{"compound": "orthorhombic Pd2PtGe2", "space_group": "Cmc21", "method": "DFT (r2SCAN)", "intensity reflection coefficient at 450 nm [%]": 48, "intensity reflection coefficient at 550 nm [%]": 55, "intensity reflection coefficient at 633 nm [%]": 58, "intensity reflection coefficient at 650 nm [%]": 59}
{"compound": "C5H10N10O2", "space_group": "P-1", "method": "r2SCAN+rVV10 shifted to the HSE06 gap", "refractive index n (λ → ∞)": 1.71, "ion-clamped dielectric constant": 2.91, "real part of the complex refractive index at 589 nm": 1.74, "long-wavelength birefringence": 0.367, "optical birefringence at 589 nm": 0.407, "reciprocal dispersive power": 28}
{"compound": "tetragonal Nb2Ir2InSb", "space_group": "I-42d", "method": "DFT (r2SCAN)", "avg. Bader charge (Nb) [e]": 1.40, "avg. Bader charge (Ir) [e]": -1.68, "avg. Bader charge (In) [e]": 0.35, "avg. Bader charge (Sb) [e]": 0.21}
{"compound": "cubic ScFeNiAl", "space_group": "F-43m", "method": "DFT (r2SCAN)", "d_NN(Fe–Al) [Å]": 2.63, "d_NN(Sc–Fe) [Å]": 2.63, "d_NN(Sc–Ni) [Å]": 2.63}
{"compound": "orthorhombic Rb2(O2)(OH)", "space_group": "Fmmm", "method": "DFT (r2SCAN)", "hole effective mass along c [m_e]": 4.5, "hole eff. mass (a direction) [m_e]": 5.7, "hole mass along the b-axis [m_e]": 33}
{"compound": "Hf2TiAs3", "space_group": "P-3m1", "method": "DFT (r2SCAN)", "magnitude of the Ti spin magnetic moment with spin-orbit coupling [μB]": 0.75}
{"compound": "orthorhombic Y12Co5Al", "space_group": "Immm", "method": "DFT (r2SCAN)", "modulus of rigidity [GPa]": 31.4, "Young's modulus E [GPa]": 79.3, "negative ratio of transverse to axial strain": 0.26, "density ρ [g/cm³]": 5.19, "bulk modulus under hydrostatic loading [GPa]": 55.4, "universal anisotropy index A^U": 0.06}
{"compound": "monoclinic NiPS3", "space_group": "C2/m", "method": "r2SCAN+rVV10", "K/G": 1.57, "speed of sound (longitudinal) [km/s]": 4.73, "v_t [km/s]": 2.78, "Debye sound velocity v_D [km/s]": 3.08, "Debye temperature (Θ_D) [K]": 347, "minimum lattice thermal conductivity [W/m·K]": 0.82, "measured": "Debye temperature 210 K (layered van der Waals honeycomb, single crystal, calorimetric, specific heat)"}
{"compound": "monoclinic C14H11NO3", "space_group": "P21", "method": "r2SCAN + spin-orbit coupling", "SOC-corrected r2SCAN band gap [eV]": 2.68}
{"compound": "tetragonal Pd2TaIn", "space_group": "P4/mmm", "method": "DFT (r2SCAN)", "remark": "metallic, and in good metals electrons carry most of the heat", "carrier thermal conductivity LσT at 300 K calculated with PBEsol [W/m·K]": 38, "K/G": 3.05, "speed of sound (longitudinal) [km/s]": 4.37, "v_t [km/s]": 2.09, "Debye sound velocity v_D [km/s]": 2.35, "Debye temperature (Θ_D) [K]": 273, "minimum lattice thermal conductivity [W/m·K]": 0.73}
{"compound": "tetragonal CaLaMg", "space_group": "P4/nmm", "method": "DFT (r2SCAN)", "optical absorption per unit volume of a small spherical particle in water between 400 and 700 nm [μm²/μm³]": 28, "optical absorption per unit volume of a small spherical particle in water between 700 and 1350 nm [μm²/μm³]": 5.1}
{"compound": "orthorhombic ThRu2B2", "space_group": "Fddd", "method": "DFT (r2SCAN)", "elastic constant C44 [GPa]": 41.5, "elastic constant C55 [GPa]": 82.4, "elastic constant C66 [GPa]": 44.2}